Simulation summary

Zr3Co4Sn in R-3m, no. 166 by r²SCAN => V/N 16 A^3/atom
MgNiP in I41md by r²SCAN => density 4.23 g/cm3, energy relative to competing phases 70 meV per atom, atomisation energy per atom 3.85 eV atom⁻¹, D(EF) 0.40 per eV per atom
KMgCl3 in Pnma by PET-MAD corrected by r²SCAN+rVV10 => ΔH_fus per unit mass 280 kJ/kg
PaUTe8 in P4/mcc, no. 124 by r²SCAN => V/N 37 A^3/atom
Ag2Te in P21/m by GGA-PBE => total magnetic moment per atom 0.0 μB/atom
RuVTe in F-43m by r²SCAN => total magnetic moment per atom 0.3 μB/atom
NaRhSi in Pnma, no. 62 by r²SCAN => bulk modulus 104 GPa
Sr2EuBiO3 in C2, no. 5 by r²SCAN+rVV10 => enthalpy of formation -2.2 eV atom⁻¹
Gd4N2Se3 in C2/m, no. 12 by GGA-PBE => total magnetic moment per atom 0.0 μB/atom
YCu3Se3 in R-3, no. 148 by r²SCAN => total magnetic moment per atom 0.0 μB/atom
CsK5O2I2 in Cmmm, no. 65 by HSE => calculated electronic band gap 2.0 eV
schafarzikite (FeSb2O4) by r²SCAN+U => V/N 16 A^3/atom; vs expt.: volume 15.58 Å³/atom (diffraction)
BiAsI5Cl in P-1, no. 2 by r²SCAN+D4 => V/N 40 A^3/atom
Mg3CrS4 in Pm-3m, no. 221 by GGA-PBE => V/N 17 A^3/atom
ScMnAl in P4122, no. 91, double counting: fixed, kelvin: 600 by PBEsol+DMFT at 600 K with a fixed double counting => magnetic-ion PDOS normalized to the total DOS at the poorer DMFT gap edge (0 when the gap is absent or determined by a wide band) 0.0 %
NiGeSe in Pca21 by GGA-PBE => V/N 17 A^3/atom